Computed values

At the DFT-r2SCAN level, CdInGaTe4 (P222) shows a formation energy of -0.5 eV/atom.

According to SevenNet-l3i5 (machine-learned potential), AgScNb2O7 (I-4m2) (at 2.5 GPa) has a volume of 14 Å³/atom.

According to MACE-MPA-0 (machine-learned potential), gamma-Ca2SiO4 (Pnma) has a volume of 14 Å³/atom. In experiments on it, the volume is 13.81 Å³/atom (diffraction).

At the DFT-PBEsol level, ThFe2 (Fd-3m) (spins ferromagnetic) shows a volume of 16 Å³/atom. Experiment gives ThFe2 (I4/mmm) a volume of 26.69 Å³/atom (diffraction).